Simulation summary

When a (131)-oriented surface of monoclinic Hf2ZrC2 (hafnium zirconium carbide) (C2/m, No. 12) is calculated with r²SCAN, the work function is 3.46 eV. When the (100) surface of AcPd2Al5 (Immm) is calculated with r²SCAN, the surface energy is 1.33 J/m². We ran PBEsol on monoclinic HfTa5C6 (hafnium tantalum carbide) (C2/m, No. 12) and found that its density is 14.38 g/cm³, its energy above competing phases is -3 meV/atom and its states at Fermi level is 0.31 per eV per atom. We ran r²SCAN on tetragonal SrPtSi3 (strontium platinum silicide) (I4mm, No. 107) and found that its density is 6.59 g/cm³, its energy above competing phases is -22 meV/atom, its cohesive energy is 4.99 eV/atom and its states at Fermi level is 0.29 per eV per atom. We ran r²SCAN on cubic Ca6GeO8 (Fm-3m, No. 225) and found that its calculated band gap is 3.24 eV. We ran r²SCAN on α-TeO2 (P4_12_12, No. 92) and found that its density is 5.86 g/cm³, its energy above competing phases is -63 meV/atom and its cohesive energy is 3.71 eV/atom. As measured, it has a density of 5.99 g/cm³ (paratellurite, 298 K) and a cohesive energy of 3.57 eV per atom (heats of formation). When TiTa2C (Cmmm) is calculated with r²SCAN+rVV10, the formation energy is -0.40 eV per atom. We ran HSEsol on monoclinic Be5Cd24GeSe30 (C2, No. 5) and found that its calculated band gap with spin-orbit coupling is 0.99 eV, its density is 5.59 g/cm³ and its energy above competing phases is 37 meV/atom. When a (10-1)-oriented surface of monoclinic Li3Ba2TaN4 (lithium barium tantalum nitride) (C2/c, No. 15) is calculated with r²SCAN, the ionization energy is 2.06 eV. We ran DD-RSH-CAM with spin-orbit coupling on 2H β-GaSe and found that its calculated band gap is 1.93 eV. As measured, it has a band gap of 1.98 eV (295 K, optical absorption). We ran r²SCAN+rVV10 on monoclinic PrMnO4 (praseodymium manganese oxide) (P2_1/c, No. 14) (remark: 4f moments left out; the magnetic order is undecided) and found that its largest atomic moment is 1.47 μB, its magnetisation is 0.29 T and its lead of parallel spins over the best other order is -1 meV per magnetic atom. When O at an interstitial site in trigonal ScHf2N3 (scandium hafnium nitride) (P-3m1, No. 164) is calculated with revTPSS, the binding energy of one added O atom is 0.27 eV, the volume that one added O atom takes up is 12.2 Å³ and the change of the cell's net moment with one O atom added is 0.00 μB.